YTaN2O (Pmc2_1) by HSE06 => calculated smallest direct gap 3.788 eV, hole mass (harmonic mean over directions) 0.863 m_e [expt.: YTaN2O (alloy, Pnma): band gap 2.1 eV (diffuse reflectance)]
Cd5ZnS2Te4 (Cm), +1.5% isotropic strain within the (001) plane by LDA => calculated smallest direct gap 0.304 eV
perovskite MgGeO3 (Pnma) by PBEsol => calculated smallest direct gap 3.108 eV [expt.: MgGeO3 (Pbca): optical gap 5.68 eV (polycrystal, 295 K, diffuse reflectance)]
FeGa3 (P4_2/mnm), +2.25% shear deformation between [100] and [001] by HSE06 => calculated smallest direct gap 1.500 eV